{"formula": "Sr₂LiAgP₂ (strontium lithium silver phosphide)", "sg": "Pmm2", "xc": "SCAN+rVV10", "calculated band gap [eV]": 0.18}
{"formula": "Ru₅Rh₃ intermetallic", "sg": "Im-3m", "xc": "AM05", "remark": "doubtful", "volume [Å³ per atom]": 13.6}
{"formula": "CeZnGe", "sg": "P63/mmc", "xc": "r2SCAN meta-GGA", "remark": "doubtful", "bulk modulus [GPa]": 73}
{"formula": "NpSi₂ (neptunium silicide)", "sg": "C2/c", "case": "+4.5% biaxial (001) strain at constant perpendicular cell length", "xc": "DFT (PBEsol)", "remark": "doubtful: the result may have an error that comes from the set-up or the analysis", "largest spin moment on one atom [μB]": 3.530}
{"formula": "ordered PbSe₀.₅S₁.₅", "sg": "Pmc2₁", "xc": "r2SCAN meta-GGA", "remark": "doubtful: the gap is so narrow that the bands may be inverted", "hole mass (harmonic mean over directions) [m_e]": 0.205}
{"formula": "YbSbO₄", "sg": "I4₁/amd", "xc": "HLE17", "electron effective mass [electron masses]": 0.45}
{"formula": "NaLi₂WO₄ (sodium lithium tungsten oxide)", "sg": "I-42m", "xc": "r²SCAN+rVV10", "calculated band gap [eV]": 0.00}
{"formula": "LuTl3", "sg": "Pm-3m", "xc": "r²SCAN+rVV10", "volume [Å³ per atom]": 25.4, "observed": "volume 25.18 Å³/atom (diffraction)"}
{"formula": "Pd3InSn2", "sg": "P6/mmm", "case": "P6/mmm order with 30% unlike pairs", "xc": "PET-OMAD-S (machine-learned potential)", "formation energy [eV per atom]": -0.50}
{"formula": "ordered TiGa₀.₇₅Al₀.₂₅", "sg": "Pmm2", "xc": "DFT (PBEsol)", "volume [Å³ per atom]": 15.7}
{"formula": "MnZn₃Te₄ (manganese zinc telluride)", "sg": "R3m", "case": "FM configuration", "xc": "DFT (PBEsol)", "volume [Å³ per atom]": 28.4}
{"formula": "MnCoAl intermetallic", "sg": "I4mm", "xc": "DFT (PBEsol)", "volume [Å³ per atom]": 11.6}
{"formula": "CaCdPH", "sg": "P63mc", "case": "+2% biaxial strain in the (0001) plane, other dimensions held", "xc": "DFT-LDA", "electron effective mass [electron masses]": 0.16}
{"formula": "ordered BBr₁.₅I₁.₅", "sg": "Pm", "case": "external pressure of 4 GPa", "xc": "PBEsol+D3", "calculated band gap [eV]": 2.35}
{"formula": "PdCo₂B (palladium cobalt boride)", "sg": "Cmcm", "xc": "GAM", "remark": "doubtful", "volume [Å³ per atom]": 10.4}
{"formula": "ordered CrAl₀.₅In₀.₅Se₃", "sg": "Cm", "case": "magnetic ordering: ferromagnetic", "xc": "sX-LDA", "magnetic moment [μB per atom]": 0.60}
{"formula": "Tl₃Ga₅C₆ (thallium gallium carbide)", "sg": "Pm", "xc": "r2SCAN meta-GGA", "volume [Å³ per atom]": 15.6}
{"formula": "BaSnF6", "sg": "Fm-3m", "case": "-0.8% biaxial strain in the (111) plane", "xc": "HSE06 hybrid DFT", "calculated band gap [eV]": 8.15}
{"formula": "ordered Zn₀.₁₂₅Cd₀.₈₇₅Se₀.₁₂₅Te₀.₈₇₅", "sg": "Pmm2", "xc": "Stillinger-Weber (force field)", "volume [Å³ per atom]": 32.4}
{"formula": "B₃P₂As", "sg": "Pmm2", "xc": "TASK", "electron effective mass [electron masses]": 0.29}
{"formula": "MgBaPF", "sg": "P4/nmm", "xc": "SCAN+rVV10", "formation energy [eV per atom]": -2.33}
{"formula": "Ag₂KPCl₆", "sg": "R3", "case": "+1% (0001) biaxial strain", "xc": "HSE06 hybrid DFT", "strain normal to the (0001) plane [%]": -1.363}
{"formula": "AgCuSbO₃", "sg": "Pc", "case": "external pressure of 2.5 GPa", "xc": "r2SCAN meta-GGA", "electron effective mass [electron masses]": 2.20}
{"formula": "SnK₂H₅F", "sg": "I4mm", "xc": "DFT-LDA", "hole mass (harmonic mean over directions) [m_e]": 0.630}